{"formula": "Au₂InSn₃", "sg": "P6̄m2", "case": "Hg_Au (next to 1 Au, 1 In and 6 Sn), 1 out of 12", "xc": "r2SCAN", "remark": "doubtful", "substitution energy [eV]": 0.67}
{"formula": "Ti₆V₇", "sg": "R3̄m", "case": "Va_Ti× (14-fold site), cell size N_atoms = 52", "xc": "HSE06", "density of states within about 0.4 eV of the Fermi level [states/eV per atom]": 1.275}
{"formula": "Nb₆WCN₆", "sg": "P3m1", "case": "Ta_Nb (site 2 of 6), 5.56% Ta substitution", "xc": "PBEsol", "density of states within about 0.4 eV of the Fermi level [states/eV per atom]": 0.165}
{"formula": "BaTiF₆", "sg": "R3̄m", "case": "(112̄0) surface plane, 7.4 Å thick film", "xc": "r2SCAN+D3(BJ)+SOC", "remark": "doubtful: it includes the strain energy of another functional's geometry", "surface energy [J/m²]": 0.34}
{"formula": "Mg6AuGa", "sg": "I4/mmm", "case": "(100) surface, 12.3 Å film", "xc": "PBEsol", "computed band gap [eV]": 0.00}
{"formula": "Ca₃Pd₂", "sg": "P4/mbm", "case": "(100) surface plane, 15.4 Å thick film", "xc": "HSE06", "remark": "doubtful: it includes the strain energy of another functional's geometry", "surface energy [J/m²]": 0.76}
{"formula": "MgCdS₂", "sg": "Cm", "case": "(010) surface plane, 10.2 Å thick film", "xc": "revTPSS", "remark": "doubtful: it includes the strain energy of another functional's geometry", "surface energy [J/m²]": 0.49}
{"formula": "MnO", "sg": "R-3m", "case": "Bi substituting for Mn, under -3.6% of biaxial strain in the (0001) plane, 1 in 14", "experiment": "undoped MnO (Fm-3m): band gap 3.6 eV", "xc": "PBEsol", "remark": "doubtful: the moment doesn't fit the electron count, so bands are partly filled on this k-mesh", "computed widest gap near the Fermi level [eV]": 0.387, "computed gap between filled and empty levels [eV]": 0.000}